DFT results

Task: estimate the r2SCAN result for ScZr2Ga2 (P4/mbm).
Answer: net magnetization 0.2 μ_B/atom

Task: estimate the r2SCAN result for SiO₂ (C2/m, #12).
Answer: net magnetization 0.0 μ_B/atom

Q: What does r2SCAN give for MnFeAl2 (Pmmm)?
A: The net magnetization is 0.0 μ_B/atom.
As measured, MnFeAl2 (alloy, Pm-3m) has a saturation moment per atom of 0.4725 μB (5 K, vibrating sample magnetometry).

Task: estimate the r2SCAN result for Na3W4O12 (Im-3).
Answer: net magnetization 0.0 μ_B/atom

Task: estimate the rev-vdW-DF2 result for CdI2-type HfSe₂.
Answer: net magnetization 0.0 μ_B/atom

Task: estimate the r²SCAN+rVV10 result for Hf₂Ru₃Sb₂ (R3m, #160).
Answer: net magnetization 0.0 μ_B/atom

Task: estimate the r²SCAN+rVV10 result for Cd₂AuGaSe₂S₂ (Cm, #8).
Answer: net magnetization 0.0 μ_B/atom

Q: What does r2SCAN give for TlGa₁₅Mo₈O₄₈ (Fmm2, #42)?
A: The net magnetization is 0.0 μ_B/atom.